When TaBiO$_{4}$ (I4$_{1}$/amd) is calculated with MACE-MPA-0 (machine-learned potential), the energy difference ΔE with respect to the Cmmm phase is 22.51 meV atom⁻¹.
We ran optB86b-vdW on CuAl (Pm$\bar{3}$m) (under 6 GPa pressure) and found that its DOS within ~0.2 eV of E$_{F}$ is 0.307 states/eV per atom.
We ran PBE on Zn3Ge3P4F4 (Imm2) and found that its a-axis length is 7.596 Å, its b is 7.715 Å, its length of lattice vector c is 9.188 Å, its density ρ is 3.787 g/cm3, its mean distance to the closest neighbouring atom is 2.130 Å and its shortest bond length from F to its first coordination sphere is 2.039 Å.
We ran r2SCAN on Ge3Si5 (Amm2) (-2.4% uniaxial strain along [010]) and found that its lowest q = 0 optical phonon frequency ν$_{opt}$ (minus sign if imaginary) is 78.83 cm-1.
We ran PBEsol on CoRhNi$_{2}$ (Fm$\bar{3}$m) and found that its heat of formation is 0.19 eV per atom.
Experimentally, K2PO3F (Pnma) has a volume of 16.29 Å³/atom (diffraction). We ran PBEsol on K$_{2}$PO$_{3}$F (Pnma) and found that its average volume per atom is 16.2 Å3/atom.
When Si$_{4}$GeSn$_{3}$ (P2) (under +0.75% shear between [001] and [010]) is calculated with LDA, the strain energy is 0.228 meV atom⁻¹ and the shear stress is 0.396 GPa.
In experiments on HAlO2 (boehmite, Cmcm), the formation enthalpy is -996.4 kJ/mol (298.15 K). When HAlO$_{2}$ (Pmmn) is calculated with MACE-MPA-0+D3(BJ) (machine-learned potential), the heat of formation is -2.48 eV per atom.